1. CoRh3S8 in R-3m: rVV10 density 4.727 g/cm³, mean distance to the nearest neighbour 2.328 Å, lattice constant a 6.926 Å, lattice constant c 15.83 Å, mean distance from the S site to its 3 nearest neighbours 2.365 Å
2. In2Al4P3As3 in P3m1, +1% biaxial strain in the (0001) plane: HSE06 lowest optical phonon at the zone centre (negative if imaginary) 39.16 cm⁻¹
3. TaRu2Ti in Fm-3m: LDA volume 14.5 Å³/atom
4. Ti6SiSn2 in P-62m, hexagonal: r2SCAN+SOC density of states within about 0.2 eV of the Fermi level 0.507 states/eV per atom
5. ordered Mg0.5Cd0.5Se0.25Te0.75 in Fmm2, orthorhombic: HSE06 calculated smallest direct gap 2.229 eV
6. Pt5Se6Te4 in P3m1, +2.25% uniaxial strain along [11-20], other dimensions held: r2SCAN+D3(BJ) lowest optical phonon at the zone centre (negative if imaginary) 19.62 cm⁻¹
7. YAgIn5 in P4/mmm, tetragonal: PET-OMAD-S (machine-learned potential) energy of formation -0.25 eV/atom
8. InN, applied [1-100]–[0001] shear of +3%: r2SCAN mean distance to the nearest neighbour 2.161 Å, shortest distance from In to its first shell of neighbours 2.161 Å, longest distance from In to its first shell of neighbours 2.173 Å
9. Au5GaSb in P4/mmm, tetragonal: PBEsol density 14.94 g/cm³, mean distance to the nearest neighbour 2.711 Å, lattice constant a 4.360 Å, lattice constant c 6.877 Å, mean distance from the Ga site to its 8 nearest neighbours 2.612 Å
10. YPt2Al3 in P6/mmm, hexagonal: LDA (remark: without LO-TO splitting) top optical phonon 481 cm-1
11. MoPt5 in P-62m, hexagonal: OFR2 volume 15.1 Å³/atom
12. ordered Hg0.5Zn0.5S in Pna21, orthorhombic, -1% biaxial strain parallel to (001): HSE06 longest distance from Zn to its first shell of neighbours 2.354 Å, strain normal to the (001) plane 0.720 %
13. CaGa2Se4 in P-42m, tetragonal: LDA energy of formation -0.87 eV/atom
14. ordered Sn0.5Ge0.5P in I-42d, tetragonal: PBEsol (remark: without LO-TO splitting) top optical phonon 349 cm-1
15. ordered Mo0.4W0.6C in Amm2, orthorhombic, fixed Ta2W3C5 cell: PBEsol density of states within about 0.2 eV of the Fermi level 0.189 states/eV per atom
16. Ta5Mo in P-3m1, trigonal: EAM (force field) bulk modulus 203 GPa
17. La3RuZn2 in P4/mmm, -0.8% biaxial strain in the (001) plane: HISS lowest optical phonon at the zone centre (negative if imaginary) 55.13 cm⁻¹
18. LaYTl2S4 in P2/m, monoclinic: PBEsol mean electronic relative permittivity 7.465, long-wavelength refractive index (mean over directions) 2.732
19. Ba2WO5 in Pnma, orthorhombic, under uniaxial strain of +3.6% in the [100] direction, other dimensions fixed: HSE06 calculated band gap 4.33 eV; vs measured: unstrained Ba2WO5 (Pnma): band gap 3.9 eV (powder, UV-vis diffuse reflectance)
20. ordered Ba0.75Sr0.25O2 in Imm2, orthorhombic: HSE06 mean electron mass 0.90 m_e
21. ErPtP in F-43m, cubic: HSE06 net moment 1.00 μB/atom
22. MgB2C2 in Pnnm, orthorhombic, applied [010]–[001] shear of +5.4%: r2SCAN static permittivity 12.2
23. Cu2In4SbPTe4 in C222: PBEsol+D3 (remark: doubtful: it includes the strain energy of another functional's geometry) energy of formation -0.17 eV/atom
24. Zr4W in P-1, triclinic: vdW-DF3-opt1 calculated band gap 0.00 eV
25. Al4BNPAs3 in Cm, monoclinic: r2SCAN calculated smallest direct gap 0.208 eV
26. YTlSe2 in P63/mmc, hexagonal, -1% biaxial strain parallel to (0001): HSE06 calculated smallest direct gap 2.970 eV
27. AuAlSe2 in P-4m2, tetragonal: rev-vdW-DF2 (remark: without LO-TO splitting) top optical phonon 282 cm-1
28. AgBeAs in P63/mmc, hexagonal: r2SCAN volume 16.8 Å³/atom
29. Bi7AsS12 in Pm: r2SCAN+D3(BJ) volume 24.7 Å³/atom
30. ordered CdSnAs0.5PSb0.5 in C2, monoclinic: r2SCAN energy of formation -0.14 eV/atom
31. SbInF6 in R-3, rhombohedral: r2SCAN (remark: doubtful) density 4.424 g/cm³, lattice constant a 5.490 Å, lattice constant c 15.12 Å
32. Sc2GaN3 in P-3m1, trigonal, -1% biaxial strain parallel to (0001): HSE06 calculated band gap 1.87 eV